{"compound": "Pd7AuP2", "space_group": "I4/mmm", "method": "r2SCAN", "field gradient Vzz (P) [×10²¹ V/m²]": 0.22, "field gradient's asymmetry (P)": 0.00}
{"compound": "C2H8N4O4Se", "space_group": "P-1", "method": "r2SCAN with spin–orbit coupling", "r2SCAN gap with the coupling [eV]": 4.76}
{"compound": "Co3Ni4Pt2", "space_group": "C2/m", "method": "r2SCAN", "volume [Å³/atom]": 11.8}
{"compound": "V2O5", "space_group": "Fdd2", "experimental value": "V2O5 (Pmmn): smallest direct gap = 2.3 eV (powder, diffuse reflectance)", "method": "GW (G₀W₀@r2SCAN)", "calculated least direct gap [eV]": 5.10, "quasiparticle weight at valence top": 0.71, "quasiparticle weight at conduction bottom": 0.72}
{"compound": "La3RhSe2", "space_group": "I4/mmm", "method": "r2SCAN+rVV10", "wavelength (dip in reflectance) [nm]": 570, "reflectance (dip in reflectance) [%]": 24}
{"compound": "Cu4Zn2Ga3", "space_group": "C2/m", "method": "r2SCAN", "plasma frequency [eV]": 7.09, "rms Fermi velocity [×10⁵ m/s]": 9.99, "resistivity times mean free path [×10⁻¹⁶ Ω m²]": 10.3, "lowest plasma frequency [eV]": 6.09, "highest plasma frequency [eV]": 7.77, "resistivity times mean free path along best axis [×10⁻¹⁶ Ω m²]": 8.83}
{"compound": "WRuP", "space_group": "Pnma", "method": "r2SCAN", "wavelength (dip in reflectance) [nm]": 670, "reflectance (dip in reflectance) [%]": 52}
{"compound": "Ba2CuMo2F14", "space_group": "C2/c", "method": "r2SCAN+U", "other spins edge below the valence band top [eV]": 0.61, "other spins edge above the conduction band bottom [eV]": 1.32}
{"compound": "V4W5", "space_group": "C2/m", "method": "r2SCAN", "states at the Fermi level [per eV per atom]": 0.68}
{"compound": "Y2Ni2Ge", "space_group": "C2/c", "method": "r2SCAN", "reflectance (450 nm) [%]": 49, "reflectance (550 nm) [%]": 49, "reflectance (633 nm) [%]": 54, "reflectance (650 nm) [%]": 55}
{"compound": "CaMgAg4", "space_group": "F-43m", "method": "r2SCAN", "colour CIELAB (L*)": 91, "colour CIELAB (a*)": -4, "colour CIELAB (b*)": 16, "colour CIELAB (C*)": 17}
{"compound": "OsOF3", "space_group": "Cmcm", "method": "r2SCAN+rVV10", "electron mass within layers [m_e]": 0.42, "electron density of states mass [m_e]": 3.4, "effective density of conduction states at 300 K [per cm³]": 1.6e+20, "distance to the next conduction band of its spin [eV]": 0.00, "hole mass [m_e]": 0.98, "hole mass within layers [m_e]": 0.65}
{"compound": "Na3Sc2SbTe6", "space_group": "C2/m", "system": "Mössbauer hyperfine parameters of 121Sb", "method": "r2SCAN+rVV10", "isomer shift against InSb (Sb) [mm/s]": -6.97, "quadrupole coupling (Sb) [mm/s]": 1.34, "field gradient Vzz (Sb) [×10²¹ V/m²]": -3.05, "field gradient's asymmetry (Sb)": 0.02}
{"compound": "TaCoGa", "space_group": "P-6m2", "method": "r2SCAN", "mean Bader basin volume (Ta) [Å³]": 14.4, "mean Bader basin volume (Co) [Å³]": 13.7, "mean Bader basin volume (Ga) [Å³]": 14.0}
{"compound": "PbLaFe2O6", "space_group": "Imm2", "method": "r2SCAN+U", "calculated band gap with spin-orbit coupling [eV]": 0.00}
{"compound": "CaZrZn2", "space_group": "P4/mmm", "method": "r2SCAN", "quadrupole coupling size (Zr) [MHz]": 38.7, "highest NQR line (Zr) [MHz]": 11.6, "field gradient Vzz (Zn) [×10²¹ V/m²]": 1.64, "field gradient's asymmetry (Zn)": 0.00, "quadrupole coupling size (Zn) [MHz]": 4.84, "highest NQR line (Zn) [MHz]": 1.45}